First-principles data

S3 Te1 Zr2, two-dimensional (2D) nanosheet / DFT-PBE (remark: doubtful) / DOS within ~0.4 eV of EF: 0.147 states/eV per atom
LiNbO3-type MgTiO3 (R3c) / DFT-PBEsol / crystal density: 3.929 g/cm3 / mean nearest-neighbour (NN) spacing: 1.890 Å / cell length a: 5.068 Å / c lattice constant: 13.70 Å / average distance from Ti to its 6 nearest neighbors: 1.989 Å; vs lab value: a = 5.077, c = 13.716 Å (LiNbO3-type, quenched from 21 GPa and 1600 °C, measured at ambient pressure, powder X-ray diffraction); MgTiO3 (R-3): density 3.91 g/cm³ (298 K)
C1 N1 Ti1 W1 (P3m1) / DFT-PBEsol / DOS within ~0.4 eV of EF: 0.373 states/eV per atom / spin polarization near the Fermi level: -4.96 % / largest atomic spin magnetic moment: 0.414 Bohr magnetons
B1 AlN / SevenNet-0 (machine-learned potential) / polycrystalline longitudinal sound velocity: 10.77 km/s / transverse wave speed cT in a polycrystalline solid: 6.085 km/s / ΘD (elastic): 991.7 K; vs lab value: AlN (P63mc): longitudinal speed of sound 10400 m/s, or 10.4 km/s (single crystal, thickness extensional mode), transverse speed of sound 6.27 km/s (typical polycrystalline ceramic, density 3.23 g/cm3); AlN (wurtzite, P63mc): Debye temperature 1150 K
Ge1 Mo1 O6 Sr1 (P312) / DFT-PBE / electron effective mass: 0.81 m_0
Ag1 F4 Li1 (001) (P21/c), slab thickness = 12.1 Å / DFT-PBEsol / E_surf: 0.19 J/m2
Mg1 O2 Zn1 (Cmmm) / DFT-r2SCAN / calculated bandgap energy: 2.50 eV; vs lab value: Mg1 O2 Zn1 (alloy, P63mc): band gap 4.5 eV (film)
In1 Ni2 Sb1 (Pmn21) / DFT-PBE / cell length a: 3.814 Å / lattice constant b: 6.148 Å / c lattice constant: 5.815 Å / crystal density: 8.622 g/cm3 / mean nearest-neighbour (NN) spacing: 2.574 Å / closest atom–atom distance: 2.509 Å
Cd1 Mg2 O6 Zn3 (R3) / SevenNet-0 (machine-learned potential) / Hill shear modulus: 37.66 GPa / Hill Young's modulus EH: 102.2 GPa / highest Gamma-point phonon wavenumber of the calculated cell: 556.4 cm⁻¹ / E_mix (ref. MgZnO2 and CdZnO2, both P3m1): -3.345 meV/atom / νH: 0.356 / polycrystalline longitudinal sound velocity: 5.918 km/s
YbTe (Fm-3m), (001) surface, 15.6 Å film / DFT-PBEsol / E_surf: 0.45 J/m2
Cr2CO (P-6m2), (11-20) surface, 6.8 Å film / DFT-PBE (remark: doubtful) / DOS within ~0.2 eV of EF: 0.937 states/eV per atom
Br1 P1 Zn2, Se_P in a sheet, Se doping level: 11.1% / DFT-PBEsol (remark: doubtful) / E_vac − EF: 3.34 eV
Ge1 Sb2 Se2 Te2 (R3m), Mn_Sb (next to 6 Se), on 1 of 8 sublattice sites / rev-vdW-DF2 / cell length a: 4.114 Å / c lattice constant: 39.79 Å / average bond length at the dopant site (6 nearest neighbors): 2.722 Å / change in cell volume per atom: -2.652 %
alpha-Ge / DFT-PBE (remark: doubtful) / highest Gamma-point phonon wavenumber of the calculated cell: 250.5 cm⁻¹
Ge2 Pb1 Si1 (R3m), Al_Si, on 1 of 7 sublattice sites / DFT-PBEsol / cell length a: 4.159 Å / c lattice constant: 20.90 Å / average bond length at the dopant site (4 nearest neighbors): 2.524 Å / change in cell volume per atom: 0.184 %
NiAs-type VP (10-10), slab thickness = 10.7 Å / WC (remark: doubtful: it includes the strain energy of another functional's geometry) / E_surf: 1.86 J/m2
S2 Se2 Ta1 W1 (P-6m2), Nb_Ta, on 1 of 4 sublattice sites / PBE+D3(BJ) / cell length a: 3.281 Å / c lattice constant: 12.41 Å / average bond length at the dopant site (6 nearest neighbors): 2.571 Å / change in cell volume per atom: -0.162 %
zinc-blende SiGe / DFT-PBEsol / cell length a: 5.539 Å / crystal density: 3.936 g/cm3 / mean nearest-neighbour (NN) spacing: 2.399 Å / minimum pair distance r_min (H atoms omitted): 2.399 Å
FeB-type MnB (001) (Pnma), slab thickness = 8.1 Å / vdW-DF-C09 / magnetic moment per atom: 0.73 Bohr magnetons per atom
Li2 Na2 Se1 Te1 (11-20) (R3m), slab thickness = 7.1 Å / r2SCAN+D3(BJ) / calculated direct gap Eg,dir: 2.764 eV
N2 Ti1 Zr1 (R-3m), v_Zr^{×}, 32 atoms per supercell, pure elements as reference / DFT-PBEsol / formation energy: 3.37 eV
Sn2Si2GeC3 (Cm) / DFT-PBE / formation enthalpy: 0.56 eV per atom
Ba1 Na2 S2 (11-20) (P-3m1), slab thickness = 9.1 Å / HSE06@PBE / E_vac − E_VBM: 5.07 eV
Al2 Ga1 In3 N6 (P3m1), v_N^{×} (site 2 of 6), 36 atoms per supercell, pure elements as reference / DFT (LDA) (remark: doubtful: it includes the strain energy of another functional's geometry) / formation energy: 4.11 eV
Sn4Te5SSe2, sheet / PET-OMAD-S (machine-learned potential) / formation enthalpy: -0.16 eV per atom
C2 Nb1 Ti1 (R-3m), Ta_Ti, on 1 of 7 sublattice sites / DFT-PBEsol / DOS within ~0.4 eV of EF: 0.320 states/eV per atom
YSc2In2N5 (C2/m), neutral N vacancy (next to 3 In, 1 Sc and 2 Y), 30-atom cell / DFT-PBE (remark: doubtful) / M_tot per cell: 0.374 Bohr magnetons / largest atomic spin magnetic moment: 0.067 Bohr magnetons
MoSi3C4 (P3m1), (11-20) surface, 7.7 Å film / rev-vdW-DF2 (remark: doubtful: it includes the strain energy of another functional's geometry) / E_surf: 2.65 J/m2
Ge1 N4 Si2 (010) (P21/m), slab thickness = 7.4 Å / revTPSS / calculated bandgap energy: 1.24 eV
Al1 Ga1 O3 (11-20) (R3m), slab thickness = 10.8 Å / HSE06@PBE / calculated bandgap energy: 3.99 eV; vs lab value: Al1 Ga1 O3 (alloy, R-3c): band gap 6.45 eV (film, XPS energy-loss onset)
C4 Hf2 Mo1 Ti1 (C2/m) / PET-OMat-S (machine-learned potential) / volume: 11.3 Å³/atom
Hf1 Se4 Zr1 (C2/m), two-dimensional (2D) nanosheet, 4 ML / DFT-HSE06 / E_vac − E_CBM: 5.04 eV